First-principles data

At the vdW-DF-cx level, CuAu-ordered Ga2AsSb [P-4m2] shows a bulk modulus of 55 GPa. At the MACE-MPA-0 (machine-learned potential) level, Al₂GaInO₆ [Cm] shows a bulk modulus of 137 GPa. According to DFT-PBEsol, NiTaSi [F4̄3m] has a bulk modulus of 203 GPa. At the DFT (LDA) level, AlCa₃ [Fm3̄m] shows a bulk modulus of 29 GPa. At the LAK level, AlSb [F-43m] shows a bulk modulus of 52 GPa. As measured, AlSb (F-43m) has a bulk modulus of 58.2 GPa (zincblende). At the WC level, AlScO₃ [R3̄] shows a bulk modulus of 208 GPa. In experiments on AlScO3 (Pnma), the bulk modulus is 218 GPa (isothermal equation of state from diffraction to 5.2 GPa). At the PET-OMat-S (machine-learned potential) level, Al₃NiCoIr [P4mm] shows a bulk modulus of 183 GPa. According to MACE-MPA-0 (machine-learned potential), NbHfN₂ [P6̄m2] has a bulk modulus of 313 GPa. According to MACE-MPA-0 (machine-learned potential), Ga₃Ag₂ [P3̄m1] has a bulk modulus of 58 GPa. According to PBE+D3(BJ), InBNP [R3m] has a bulk modulus of 133 GPa. According to PET-OMat-S (machine-learned potential), AuLi₃ [Fm3̄m] has a bulk modulus of 35 GPa. At the CHGNet 0.3.0 (machine-learned potential) level, fluorite-type Ga₂Au shows a bulk modulus of 71 GPa. At the DFT-PBE level, alpha′-InAg₃ shows a bulk modulus of 79 GPa. At the DFT-PBEsol level, InSc₂YN₄ [I4̄m2] shows a bulk modulus of 188 GPa. At the MACE-MPA-0 (machine-learned potential) level, 2H-SiC [P6₃mc] shows a bulk modulus of 218 GPa. Experiment gives SiC (β (cubic), F-43m) a bulk modulus of 224 GPa. At the PET-MAD-S 1.6 (machine-learned potential) level, Sn₉Si₇ [Pm] shows a bulk modulus of 54 GPa. At the SevenNet-0 (machine-learned potential) level, Sn₃MoS₇Te [R3m] shows a bulk modulus of 29 GPa. According to DFT-PBE, Na2NiF6 [Fm-3m] has a bulk modulus of 28 GPa. At the MACE-MPA-0+D3(BJ) (machine-learned potential) level, PbSrZr2O6 [Pmm2] shows a bulk modulus of 138 GPa. According to EAM (force field), Al3Fe [Pm-3m] has a bulk modulus of 116 GPa. According to rVV10, BAlP2 [P-4m2] has a bulk modulus of 108 GPa. According to DFT (r2SCAN), diamond-cubic Ge [Fd3̄m] has a bulk modulus of 73 GPa. Experimentally, it has a bulk modulus of 75.2 GPa (single crystal, 298 K, from single-crystal stiffnesses). At the DFT-PBEsol level, ZnCd₂Se₃ [P3m1] shows a bulk modulus of 55 GPa. At the PET-MAD-S 1.6 (machine-learned potential) level, SrLiN [P4₂/mmc] shows a bulk modulus of 55 GPa. At the PET-OMAD-S (machine-learned potential) level, ZnHgCdTe₃ [P3m1] shows a bulk modulus of 42 GPa. At the PET-OMat-S (machine-learned potential) level, Ni3NCl3 [Pm-3m] shows a bulk modulus of 98 GPa. At the PET-OMAD-S (machine-learned potential) level, fluorite CdF₂ [Fm3̄m] shows a bulk modulus of 106 GPa. Experimentally, it has a bulk modulus of 105.4 GPa (fluorite, 295 K, adiabatic, ultrasonic pulse). At the PBE+D3(BJ)-ATM level, AlGaIn₂S₆ [P6̄m2] shows a bulk modulus of 81 GPa. At the DFT (LDA) level, BiSe [P63/mmc] shows a bulk modulus of 64 GPa. At the SevenNet-l3i5 (machine-learned potential) level, ScGa₃O₆ [R3] shows a bulk modulus of 183 GPa. At the vdW-DF-C09 level, Sr₂NaSiI [P4mm] shows a bulk modulus of 20 GPa. According to SevenNet-0 (machine-learned potential), TiCrHfN₃ [Imm2] has a bulk modulus of 261 GPa.